ordered Hf0.5Zr0.5Se2(1 0 0) surface [I-4m2], 5.3 Å thin film by HSE => theoretical band gap Eg 1.60 eV
ordered W0.75Mo0.25S2 [P-6m2], neutral antisite Mo on the W sublattice (Mo_W) (site 2 of 2), 36-atom host supercell by GFN1-xTB (tight binding) (remark: doubtful: it relaxed to a cell whose proportions differ from the given one's by over 8%) => theoretical max. energy gap near EF 0.832 eV, theoretical gap between the highest occupied and lowest unoccupied levels 0.832 eV; vs experiment: W0.75Mo0.25S2 (alloy, P63/mmc): optical gap 1.9 eV (1 layer, reflectance contrast at room temperature)
CsTlClI(1 1 0) surface [P4mm], 10.2 Å thin film by r²SCAN => theoretical band gap Eg 3.18 eV
MgS(10-10) surface [P6_3mc], 3.5 Å thin film by GGA-PBE => mean distance to the closest neighbouring atom 2.291 Å, shortest nearest-neighbor distance 2.218 Å
γ-MgAgSb(1 1 0) surface, 6.9 Å thin film by r²SCAN (remark: doubtful: it includes the strain energy of another functional's geometry) => E_surf 0.71 J/m²
ordered Sc0.25Ga0.75N [Pm-3m] by DFT-LDA (remark: doubtful: it includes the strain energy of another functional's geometry) => heat of formation -0.77 eV atom⁻¹
Na4PdPtAs4 [C2/m] by PET-OMat-S (machine-learned potential) => heat of formation -0.42 eV atom⁻¹
SnGeBi4Te8 [Cm] by PBE0@PBE (remark: doubtful: the step to a band edge, which was taken from another method's bands, may not hold here) => theoretical band gap Eg 0.61 eV
rock salt SrS(0 0 1) surface [Fm-3m], 12.0 Å thin film by GGA-PBEsol => E_surf 0.44 J/m²
PtNiSi2 [Pmn2_1] by DFT-LDA => lattice constant a 3.474 Å, unit-cell edge length b 5.322 Å, cell length c 5.741 Å, ρ 9.698 g/cm^3, mean distance to the closest neighbouring atom 2.332 Å, shortest nearest-neighbor distance 2.330 Å
WSeTe [Pm], neutral vacancy on the W sublattice (V_W) (next to 5 Se and 1 Te), 24-atom host supercell by HSE => theoretical max. energy gap near EF 0.460 eV, theoretical gap between the highest occupied and lowest unoccupied levels 0.460 eV
MnFe6(1 0 0) surface [C2/m], 10.1 Å thin film by GGA-PBE (remark: doubtful) => mean distance to the closest neighbouring atom 2.427 Å, separation of the film's two opposite outermost atomic planes 9.305 Å, shortest nearest-neighbor distance 2.379 Å
W2MoReS8 [Pmm2] by r2SCAN+rVV10 => density of states within about 0.4 eV of the Fermi energy 0.235 states/eV per atom
TaMo [Cmmm], (010) surface, 11.6 Å film by GGA-PBE => E_surf 2.54 J/m²
Na3SbS4 [I-43m], (001) surface, 17.8 Å film by HSE06@PBE => theoretical band gap Eg 3.10 eV
TaNbAsP [Cm], neutral vacancy on the Nb sublattice (V_Nb) (next to 4 As and 2 P), relative to the pure elements, supercell of 36 atoms by MACE-MPA-0+D3(BJ) (machine-learned potential) => E_form 2.83 eV
YScGaN3 [P3m1], Pb atom occupying a Ga lattice site (Pb_Ga), 1/4 substitution by TPSS => theoretical max. energy gap near EF 0.849 eV, theoretical gap between the highest occupied and lowest unoccupied levels 0.000 eV
InAl2N3 [Cm], C atom occupying a N lattice site (C_N) (site 2 of 6), 1/18 substitution by PBE0+D3(BJ) => net spin magnetic moment per cell 1 μB, maximum site-projected spin moment 0.355 μB
RbReO4 [C2/c], Tc atom occupying a Re lattice site (Tc_Re), 1/4 substitution by HSEsol => theoretical max. energy gap near EF 5.114 eV, theoretical gap between the highest occupied and lowest unoccupied levels 5.114 eV
ordered In0.75Ga0.25Sb [P-43m] by PET-OMAD-S (machine-learned potential) => volume per atom 33.0 Å^3/atom
Mg2CdO3(0 1 0) surface [Immm], 4.5 Å thin film by GGA-PBE => E_surf 0.62 J/m²
MgZn5O6 [Cm], neutral Zn self-interstitial (Zn_i), relative to the pure elements, supercell of 24 atoms by GGA-PBE => E_form 3.63 eV
ferrite (Fe), (0 0 1) surface, 9.9 Å thin film by GGA-PBE => E_surf 2.55 J/m²; vs experiment: Fe (Im-3m): mean surface energy 2.1 J/m² (generally measured just below the melting point)
Hf2SnS6 [C2/m] by r2SCAN+D3(BJ) => volume per atom 22.6 Å^3/atom